* L12 MnNi3: DFT (PBE) mean atomic volume 11 Å³ per atom [experiment: volume 11.60 Å³/atom (diffraction)]
* ordered W0.5Mo0.5O3 (space group Imma, orthorhombic): optB86b-vdW+U (remark: doubtful) orientationally averaged effective hole mass (harmonic average) 1.646 m_0
* Ba2ZrSnO6 (space group Fm-3m): DFT-LDA minimum optical phonon frequency ω_min at the Γ point (imaginary modes negative) 58.86 1/cm
* LaPb3 intermetallic (space group Pm-3m, cubic): DFT (PBEsol) VRH shear modulus G 24.38 GPa, isotropic Young's modulus in the Voigt–Reuss–Hill (VRH) scheme 63.85 GPa, C11 77.21 GPa, C12 45.21 GPa, C44 32.34 GPa, VRH Poisson's ratio 0.309